Computed values

- C10H22MgN4O16P4 in P-1, no. 2, pressure: 4 GPa: rVV10 volume 8.3 Å³/atom; vs lab value: C10H22MgN4O16P4 (P-1) at ambient pressure: volume 9.42 Å³/atom (294 K, diffraction)
- tI16-B2CO: PBEsol formation energy -0.94 eV/atom